PbSn (R-3m) was studied in DFT-PBE, where its density of states within about 0.2 eV of the Fermi level equals 0.524 states/eV per atom and its mean Fermi velocity equals 13.31 10⁵ m/s.

Within DFT-PBE, a substitutional Ga impurity at the Sn site (GaSn) in trigonal ordered Sn0.25Si0.75 (P3m1) (on 1 of 9 sublattice sites) (remark: doubtful: it includes the strain energy of another functional's geometry) is found to have a substitution energy of -0.35 eV.

Within DFT-r2SCAN, a (11-20)-oriented surface of γ-molybdenum monocarbide (P-6m2) (thickness t = 5.8 Å) is found to have a density of states within about 0.2 eV of the Fermi level of 0.530 states/eV per atom.

A two-dimensional (2D) nanosheet of monoclinic HfPt3S3Se5 (Pm) (1L nanosheet) was studied in r²SCAN+D3(BJ), where its cleavage energy equals 0.38 J/m².

Within r²SCAN+D3(BJ), cadmium telluride is found to have a bulk modulus of 42 GPa. As measured, CdTe (F-43m) has a bulk modulus of 42.4 GPa (cubic, 298 K).

Within PBE+D3(BJ), a neutral S vacancy defect (VS) (next to 3 Mo) in trigonal NbMoS2Se2 (P3m1) (supercell of 24 atoms) is found to have a density of states within about 0.4 eV of the Fermi level of 0.475 states/eV per atom.

elemental silver was studied in RPBE, where its volume equals 18.7 Å³ per atom. As measured, it has a volume of 17.05 Å³/atom (293 K, diffraction).

Within PET-OMAD-S (machine-learned potential), trigonal ordered PdTe1.25Se0.75 (P3m1) is found to have a shear modulus (Hill average) of 23.84 GPa, a Young's modulus (Hill average) of 64.36 GPa, a highest zone-centre vibration of the computed cell of 194.9 cm⁻¹, an energy of mixing from PdTe2 and PdSe2 in the P-3m1 structure of 3.455 meV/atom, a Poisson's ratio (Hill average) of 0.350 and a longitudinal speed of sound in a polycrystal of 3.550 km/s.